Simulation summary

Li8HfO6 (R-3), +2% biaxial strain in the (0001) plane, other dimensions held
functional: DFT-PBE
electron band mass: 0.63 m₀

GaSn3 (Fm-3m)
functional: revPBE
density of electronic states g(E) within roughly 0.2 eV on either side of the Fermi level: 0.664 states/eV per atom

In2ScGaO6 (P-6m2), on the lattice of In2ScAlO6
functional: MACE-MPA-0 (machine-learned potential)
second-order elastic constant C44: 76.32 GPa
Poisson's ratio (Voigt–Reuss–Hill average): 0.332
longitudinal sound velocity v_l (polycrystalline): 6.598 km/s
transverse wave speed c_T in a polycrystalline solid: 3.310 km/s
θ_D^el: 479.2 K

TiN (titanium nitride) (I4/mmm)
functional: DFT-PBE
remark: doubtful: it includes the strain energy of another functional's geometry
formation energy: -1.35 eV atom⁻¹
experimental value: TiN (Fm-3m): formation enthalpy = -80 kcal/mol (298 K)

Sr2RhO2S2 (I4/mmm)
functional: DFT-PBE
magnetic moment per atom: 0.15 Bohr magnetons per atom

Na4SSe (P4/mmm), +1% biaxial strain in the (001) plane
functional: AM05
electron band mass: 0.26 m₀

3R-MoSSe (R3m)
functional: vdW-DF2
min. optical phonon freq. at Γ (imag. as negative): 177.6 cm⁻¹

LuPt2Si2 (I4/mmm)
functional: DFT-PBEsol
density of electronic states g(E) within roughly 0.2 eV on either side of the Fermi level: 0.591 states/eV per atom

HfTi2NbSi4 (Pmmm)
functional: optB86b-vdW
remark: doubtful: it includes the strain energy of another functional's geometry
formation energy: -0.46 eV atom⁻¹

AuInO2 (P4mm)
functional: DFT (LDA)
density of electronic states g(E) within roughly 0.2 eV on either side of the Fermi level: 0.609 states/eV per atom
Fermi velocity averaged over the Fermi surface: 2.238 10⁵ m/s

m-zirconium dioxide, +1.6% biaxial strain in the (010) plane, other dimensions held
functional: rev-vdW-DF2
remark: doubtful
electron band mass: 2.38 m₀

ZrTi5N6 (C2/m), +1% uniaxial strain along [100]
functional: DFT-PBEsol
mean atomic volume: 9.8 Å³ per atom

B2AsSb (P3m1), -1.6% biaxial strain in the (0001) plane
functional: DFT-PBE
strain perpendicular to the (0001) plane: 0.272 %

CdTiSb2 (P3m1)
functional: SCAN
theoretical band gap: 0.00 eV

ordered Cd0.8Hg0.2Te (I-4), +2% biaxial strain in the (001) plane, other dimensions held
functional: Stillinger-Weber (force field)
ΔE vs. the undeformed cell: 7.793 meV per atom
half-trace of the in-plane stress tensor (compression negative): 1.771 GPa

ordered Zr0.5Ti0.5Se2 (I-4m2), +4.5% biaxial strain in the (001) plane
functional: GFN1-xTB (tight binding)
mean atomic volume: 24.6 Å³ per atom
experimental value: unstrained Zr0.5Ti0.5Se2 (P2/m): volume = 23.13 Å³/atom (diffraction)

YGaO3 (P63/mmc)
functional: PBE0@PBE
theoretical band gap: 4.84 eV

FeBr3 (iron(III) bromide) (R-3), +2.4% biaxial strain in the (0001) plane, other dimensions held
functional: rVV10
nearest-neighbor distance averaged over all atoms: 2.576 Å
minimum first-shell coordination distance d_min of Fe: 2.575 Å
largest Fe–ligand distance in the first coordination shell: 2.586 Å

ordered CuInS1.5Se0.5 (C2)
functional: PET-MAD-S 1.6+D3(BJ) (machine-learned potential)
formation energy: -0.65 eV atom⁻¹

InGaZnO4 (IGZO) (R3m), -1.5% uniaxial strain along [0001]
functional: PET-OMat-S (machine-learned potential)
mean atomic volume: 12.1 Å³ per atom

MgZnSiO4 (C2/m)
functional: DFT-r2SCAN
minimum first-shell coordination distance d_min of O: 1.616 Å
largest O–ligand distance in the first coordination shell: 1.659 Å

ordered HgS0.5Se0.5 (P3m1)
functional: Stillinger-Weber (force field)
mean atomic volume: 26.6 Å³ per atom

NaGaI4, sheet, on the lattice of NaAlI4
functional: LDA (VWN)
theoretical E_g^dir: 0.969 eV

GaTe, sheet, +3% biaxial strain in its plane
functional: DFT-PBEsol
nearest-neighbor distance averaged over all atoms: 2.566 Å
height difference Δz between the highest and lowest atoms: 4.863 Å
minimum first-shell coordination distance d_min of Te: 2.699 Å
largest Te–ligand distance in the first coordination shell: 2.699 Å

CaMnPb2 (I-4m2), -1% biaxial strain in the (001) plane
functional: DFT-PBE
cell parameter a: 4.507 Å
c lattice constant: 21.14 Å
calculated density: 7.880 g/cc
nearest-neighbor distance averaged over all atoms: 3.032 Å
minimum first-shell coordination distance d_min of Pb: 2.826 Å
largest Pb–ligand distance in the first coordination shell: 3.574 Å

ordered Hf0.75Ti0.25O2 (P-43m)
functional: revPBE
remark: doubtful
harmonic average of the effective mass of holes over crystal directions: 2.621 m₀

ordered ZnS0.5Se0.5 (Ima2)
functional: DFT-PBE
formation energy: -0.74 eV atom⁻¹

Mo3RuPd2Si3 (P3m1)
functional: WC
density of electronic states g(E) within roughly 0.2 eV on either side of the Fermi level: 0.535 states/eV per atom

In3AlP4 (R3m)
functional: GFN1-xTB (tight binding)
mean atomic volume: 25.1 Å³ per atom

Ca3AsSb (Pmm2), +2% biaxial strain in the (001) plane, other dimensions held
functional: B3LYP
theoretical E_g^dir: 1.756 eV

Al2Se3 (aluminum selenide) (P-3m1), +0.8% uniaxial strain along [1-100]
functional: PBE+D3(BJ)
average strain perpendicular to the loading direction: -0.169 %

gamma-HMnO2 (P21/c), at 16 GPa
functional: DFT-PBEsol
mean atomic volume: 7.2 Å³ per atom
experimental value: HMnO2 (P21/c) at ambient pressure: volume = 8.45 Å³/atom (diffraction)